Computed values

wurtzite aluminum antimonide, [0001] axis strained uniaxially by -0.75%; revPBE+D3(BJ) (remark: without LO-TO splitting); highest optical phonon frequency at Γ: 338 cm-1 [measured: unstrained AlSb (F-43m): highest zone-centre phonon 319 cm⁻¹ (infrared reststrahlen reflectivity)]